DFT results

thulium orthochromite [Pnma] by DFT-PBE → atomic volume 10.8 A^3/atom
LiBa2OsO6 [Fm-3m] by DFT-PBE → atomic volume 13.6 A^3/atom [lab value: volume 13.31 Å³/atom (diffraction)]
PtRb2BrCl3 [Amm2] by HSEsol → atomic volume 32.8 A^3/atom
SnMnO4 [P-421m] by r2SCAN+U → atomic volume 10.7 A^3/atom
NiTiCl6 [R-3] by r2SCAN+U → atomic volume 21.5 A^3/atom
lithium holmium fluoride [P2/m] by r2SCAN+rVV10 → atomic volume 11.7 A^3/atom
LiMnInS3 [R3m] by DFT-r2SCAN → atomic volume 19.7 A^3/atom
Ir2CaAs2 [I4/mmm], nonmagnetic calculation by DFT-r2SCAN → atomic volume 19.0 A^3/atom
BaLiTe2 [P4/nmm] by DFT-PBE → atomic volume 32.2 A^3/atom
Mn2VHf [Fm-3m] by DFT-PBEsol → atomic volume 13.3 A^3/atom
ThNa2TeO6 [P21] by DFT-r2SCAN → atomic volume 13.4 A^3/atom
AlNi2Si3 [Pn-3m] by DFT-r2SCAN → atomic volume 13.2 A^3/atom
LiCaBO3 [P-6] by DFT-r2SCAN → atomic volume 11.1 A^3/atom [lab value: LiCaBO3 (Pbca): volume 10.30 Å³/atom (diffraction)]
Tl3AlF6 [R-3m] by DFT-PBE → atomic volume 18.8 A^3/atom
Mn6Ir2N [I4/mmm] by DFT-r2SCAN → atomic volume 13.0 A^3/atom
CuFeI3 [C2221] by r2SCAN+rVV10 → atomic volume 32.2 A^3/atom
FeLiGe [Pmmn] by DFT-r2SCAN → atomic volume 14.4 A^3/atom
V3Ti3Sb2 [R32] by DFT-PBE → atomic volume 16.4 A^3/atom
BiCa2 [I4/mmm] by DFT-r2SCAN → atomic volume 33.1 A^3/atom [lab value: volume 30.71 Å³/atom (diffraction)]
K2NaOsO6 [Imm2] by DFT-r2SCAN → atomic volume 14.5 A^3/atom
Na4WO5 [C2/c] by DFT-PBE → atomic volume 13.3 A^3/atom
FeHgO2 [P21/c] by r2SCAN+U → atomic volume 15.8 A^3/atom
iron antimonate [I41md] by r2SCAN+U → atomic volume 11.1 A^3/atom
LaCu3O4 [Pm-3n] by DFT-PBE → atomic volume 12.2 A^3/atom
Fe5TiSi4 [I4/mmm] by DFT-r2SCAN → atomic volume 10.6 A^3/atom
tetragonal cesium lead bromide by HSEsol → atomic volume 39.2 A^3/atom [lab value: CsPbBr3 (Pnma): volume 39.83 Å³/atom (diffraction)]
ZnRb2OS [Cmc21] by DFT-PBE → atomic volume 27.4 A^3/atom
SiO2 [Fdd2] by DFT-PBE → atomic volume 13.7 A^3/atom [lab value: SiO2 (P3221): volume 12.56 Å³/atom (diffraction)]
tin selenohypodiphosphate [P21/c] by DFT-r2SCAN → atomic volume 27.0 A^3/atom [lab value: volume 25.25 Å³/atom (diffraction)]
Hf2Zr3RhSb3 [P63/mcm] by DFT-r2SCAN → atomic volume 20.9 A^3/atom
OsBa2O5 [P4/mmm] by DFT-r2SCAN → atomic volume 16.9 A^3/atom
thallium tetrathiophosphate [P-1] by DFT-r2SCAN → atomic volume 27.1 A^3/atom [lab value: Tl3PS4 (Pnma): volume 26.53 Å³/atom (diffraction)]